* Rb2Sn2PBi (P3m1): DFT-PBEsol lowest optical phonon at the zone centre (negative if imaginary) 33.89 cm⁻¹
* HgZn5 (P-62m): SCAN theoretical band gap 0.00 eV
* trirutile MgTa2O6, -3% uniaxial strain along [110]: DD-RSH-CAM theoretical band gap 5.53 eV [experimental value: MgTa2O6 (P42/mnm): optical gap 4.28 eV (at an unstated temperature, from the absorption edge in transmission, on a single crystal)]
* L12-ordered AgCu3: SevenNet-l3i5 (machine-learned potential) lowest optical phonon at the zone centre (negative if imaginary) 123.5 cm⁻¹
* CaMg6Pr (P-6m2, no. 187): BEEF-vdW formation energy -0.06 eV per atom
* Pb2MgSn2Te5 (R-3m, no. 166): PET-OMat-S (machine-learned potential) volume 32.7 Å³ per atom
* orthorhombic NaBF4, -1.2% uniaxial strain along [001]: HSE06@PBE theoretical smallest direct gap 10.61 eV
* ZrAg2Ga (Fm-3m, no. 225): DFT (r2SCAN) density of states within about 0.2 eV of the Fermi level 0.319 states/eV per atom, mean Fermi velocity 7.386 10⁵ m/s, elastic constant C11 118.3 GPa, elastic constant C12 122.2 GPa, elastic constant C44 48.46 GPa
* In (Pa-3, no. 205): HSE12s theoretical band gap 0.00 eV [experimental value: In (I4/mmm): band gap 0 eV (a metal, no gap)]
* Cs5AuO2Te (P4/mmm, no. 123), +1.5% uniaxial strain along [001], other dimensions held: ωB97X theoretical smallest direct gap 6.232 eV, median energy of the optical transitions 11.88 eV
* Pb2Hf7O16 (R-3, no. 148): DFT (r2SCAN) mean electron effective mass 0.78 electron masses
* Ti3TaC2N2 (R-3m, no. 166), +2.25% biaxial strain in the (10-10) plane: DFT-PBEsol volume 10.2 Å³ per atom
* Kr (P63/mmc, no. 194): SevenNet-l3i5+D3(BJ) (machine-learned potential) volume 51.0 Å³ per atom
* Bi2STeH2 (P-3m1, no. 164): SevenNet-l3i5 (machine-learned potential) bulk modulus 82 GPa
* Cu4Hg2SiGeS4Se4 (P1, no. 1), -0.8% biaxial strain in the (010) plane: PET-MAD-S 1.6 (machine-learned potential) energy relative to the unstrained cell 1.022 meV/atom, mean in-plane stress, positive in tension -1.002 GPa
* LiNdSe2 (R-3m, no. 166): DFT (r2SCAN) elastic constant C33 57.10 GPa, elastic constant C44 15.19 GPa, largest spin moment on one atom 3.031 μB, Poisson's ratio (Hill average) 0.284, longitudinal speed of sound in a polycrystal 3.534 km/s, transverse speed of sound in a polycrystal 1.940 km/s